triclinic NiGd₃La₃Sr₄Ba₃Te₁₂ (No. 1) / DFT-r2SCAN / cell volume per atom: 36 A^3/atom
tetragonal In₃CuSb₂Te₂ (No. 115) / r2SCAN+rVV10 / cell volume per atom: 32 A^3/atom
monoclinic NbScSe₄ (No. 12) / r2SCAN+rVV10 / cell volume per atom: 23 A^3/atom
monoclinic AlSi₃N₅ (No. 14) / DFT-r2SCAN / cell volume per atom: 11 A^3/atom
monoclinic ZnVC (No. 10) / DFT-r2SCAN / cell volume per atom: 11 A^3/atom
tetragonal WMn₄N₅ (No. 82) / DFT-r2SCAN / cell volume per atom: 12 A^3/atom
orthorhombic Fe₅V₁₂B₂ (No. 65) / DFT-PBEsol / cell volume per atom: 11 A^3/atom
triclinic CsRb₃KBaMg₈Ga₈(NO)F₄₈·2H₂O (No. 1) / DFT-r2SCAN / cell volume per atom: 14 A^3/atom
monoclinic MoV₂O₇ (No. 14) / r2SCAN+U+rVV10 / cell volume per atom: 10 A^3/atom
monoclinic Sc₂CuO₄ (No. 14) / DFT-r2SCAN / cell volume per atom: 11 A^3/atom
rhombohedral GaPt₃Ru₃ (No. 166), no spin / DFT-r2SCAN / cell volume per atom: 14 A^3/atom
hexagonal Rb₃AuO (rubidium auride oxide) (No. 194) / DFT-r2SCAN / cell volume per atom: 33 A^3/atom; vs expt.: Rb3AuO (Pm-3m): volume = 33.29 Å³/atom (diffraction)
hexagonal HgCeRbO₃ (No. 189) / DFT-r2SCAN / cell volume per atom: 19 A^3/atom
monoclinic ZrCrCoO₅ (No. 14) / r2SCAN+U / cell volume per atom: 10 A^3/atom
orthorhombic ZrY₄Si (No. 63) / DFT-r2SCAN / cell volume per atom: 28 A^3/atom
orthorhombic Ti₃Fe₈O₁₆ (No. 36) / r2SCAN+U / cell volume per atom: 11 A^3/atom
Ba3BiSnO4 (I4/mmm) / DFT-r2SCAN / cell volume per atom: 26 A^3/atom
PbYO (R-3m), no spin / r2SCAN+rVV10 / cell volume per atom: 22 A^3/atom
monoclinic Ga₂BeSiN₄ (No. 7) / DFT-r2SCAN / cell volume per atom: 10 A^3/atom
cubic GaCuTi₆ (No. 200) / DFT-r2SCAN / cell volume per atom: 16 A^3/atom
Zn3WO6 (R3) / DFT-r2SCAN / cell volume per atom: 11 A^3/atom
orthorhombic Cu₂Ge₂Te₃ (No. 20) / r2SCAN+rVV10 / cell volume per atom: 26 A^3/atom
rhombohedral LaSi₃As₅ (No. 160) / r2SCAN+rVV10 / cell volume per atom: 23 A^3/atom
SrHfSnS5 (P212121) / DFT-r2SCAN / cell volume per atom: 26 A^3/atom
orthorhombic In₅CuSr (No. 65) / DFT-r2SCAN / cell volume per atom: 26 A^3/atom
triclinic Au₂CmBr₅ (No. 2) / r2SCAN+rVV10 / cell volume per atom: 31 A^3/atom
orthorhombic ZnNiTiO₉P₂ (No. 62) / r2SCAN+U / cell volume per atom: 12 A^3/atom
hexagonal AlTiSc₂ (No. 193) / DFT-r2SCAN / cell volume per atom: 20 A^3/atom
orthorhombic NiFe₂O₄ (diiron nickel tetraoxide) (No. 51) / r2SCAN+U / cell volume per atom: 10 A^3/atom
orthorhombic Ag₂Sr₂O₃ (No. 43) / DFT-r2SCAN / cell volume per atom: 17 A^3/atom
Y2PtO5 (P21/c), no spin / DFT-r2SCAN / cell volume per atom: 13 A^3/atom
tetragonal ZnH₂ (zinc dihydride) (No. 122) / DFT-r2SCAN / cell volume per atom: 12 A^3/atom